With DFT (r2SCAN), we obtain for the La-Ni-Au compound La2NiAu [P21/m, #11] a volume of 25.5 Å^3/atom. Calculations on the Zr-Co-Bi compound ZrCoBi [F-43m, #216] with r2SCAN+rVV10 yield a volume of 19.5 Å^3/atom. Calculations on Ta3As2O10F [C2, #5] with r2SCAN+rVV10 yield a volume of 14.5 Å^3/atom. Calculations on Li4IrN2 (lithium iridium nitride) [Immm, #71] with DFT (r2SCAN) yield a volume of 12.8 Å^3/atom. Calculations on SnBr2 [P-3m1] with r2SCAN+rVV10 yield a volume of 33.8 Å^3/atom. With DFT (r2SCAN), we obtain for the Eu-Rh-Pd compound Eu2RhPd [P21/m, #11] a volume of 24.9 Å^3/atom. Measurements on SrBe(OH)4 (I41/acd) find a volume of 9.79 Å³/atom (293 K, diffraction). Calculations on SrBe(OH)4 [Cc] with r2SCAN+rVV10 yield a volume of 8.6 Å^3/atom. With DFT (r2SCAN), we obtain for SnW3O9 (tin tungsten oxide) [Cmcm, #63] a volume of 14.1 Å^3/atom. Calculations on cubic SnK2Br6 with vdW-DF-cx yield a volume of 32.6 Å^3/atom. With DFT-PBE, we obtain for NiMo2O7 [P21] a volume of 17.4 Å^3/atom. Calculations on YBiThO6 (yttrium bismuth thorium oxide) [P1, #1] with DFT (r2SCAN) yield a volume of 13.5 Å^3/atom. Measurements on LaCuO2 (R-3m) find a volume of 18.10 Å³/atom (diffraction). With DFT-PBE, we obtain for delafossite LaCuO2 [R-3m] a volume of 18.4 Å^3/atom. In experiments on NaPdZr2F11 (C2/m), the volume is 14.82 Å³/atom (diffraction). With DFT (r2SCAN), we obtain for NaPdZr2F11 (sodium palladium zirconium fluoride) [C2/m, #12] a volume of 15.0 Å^3/atom. With DFT-PBE, we obtain for CaHfF6 (calcium hafnium fluoride) [Fm-3m, #225] a volume of 19.8 Å^3/atom. With r2SCAN+rVV10, we obtain for ScO2H [Cmc21, #36] a volume of 10.5 Å^3/atom. With r2SCAN+rVV10, we obtain for Li3PS4 [I-42m] a volume of 19.2 Å^3/atom. Calculations on BaIn2Te4 (barium indium telluride) [Cccm, #66] with HSEsol yield a volume of 36.9 Å^3/atom. Experiment gives KAgNpS3 (Cmcm) a volume of 24.65 Å³/atom (296 K, diffraction). Calculations on KAgNpS3 (potassium silver neptunium sulfide) [Cmcm, #63] with DFT (r2SCAN) yield a volume of 25.2 Å^3/atom. In experiments on ZrNBr (Pmmn), the volume is 21.37 Å³/atom (diffraction). Calculations on α-ZrNBr with optB86b-vdW yield a volume of 21.6 Å^3/atom. Calculations on TlMoTe (thallium molybdenum telluride) [P63/mmc, #194] with r2SCAN+rVV10 yield a volume of 26.8 Å^3/atom. Experiment gives FeVO4 (Cmcm) a volume of 11.86 Å³/atom (diffraction). Calculations on FeVO4 (iron vanadium oxide) [Pnc2, #30] with DFT (r2SCAN) yield a volume of 9.9 Å^3/atom. Calculations on KTlTe2 (potassium thallium telluride) [I4/mcm, #140] with DFT-PBE yield a volume of 36.8 Å^3/atom. Calculations on the Pd-Bi compound Pd3Bi [I-4, #82] with DFT (r2SCAN) yield a volume of 18.0 Å^3/atom. Experiment gives TaS2 (Fmm2) a volume of 35.06 Å³/atom (diffraction). With rev-vdW-DF2, we obtain for 3R-TaS2 a volume of 19.3 Å^3/atom. Calculations on HfBrCl [P21/m, #11] with r2SCAN+rVV10 yield a volume of 23.4 Å^3/atom. Calculations on SbBO3 [Pc, #7] with r2SCAN+D4 yield a volume of 13.8 Å^3/atom. With DFT (r2SCAN), we obtain for K4Mn3Br12 (potassium manganese bromide) [I4/m, #87] a volume of 30.2 Å^3/atom. Calculations on the Ta-Cu-Al compound TaCuAl [Cmcm, #63] with DFT-PBE yield a volume of 14.6 Å^3/atom. When SrGe2 (P-3m1) is measured, the volume is 25.11 Å³/atom (diffraction). With r2SCAN+rVV10, we obtain for BaSi2-type SrGe2 a volume of 26.6 Å^3/atom. Calculations on LiNdS2 (lithium neodymium sulfide) [Pm, #6] with DFT (r2SCAN) yield a volume of 22.8 Å^3/atom. In the lab, NaNbSe2 (P63/mmc) shows a volume of 20.10 Å³/atom (diffraction). With HSEsol, we obtain for NaNbSe2 (sodium niobium selenide) [P63/mmc, #194] a volume of 19.7 Å^3/atom. Experiment gives NaZnSb (P4/nmm) a volume of 24.61 Å³/atom (diffraction). Calculations on NaZnSb (sodium zinc antimonide) [P63mc, #186] with DFT-PBE yield a volume of 26.9 Å^3/atom.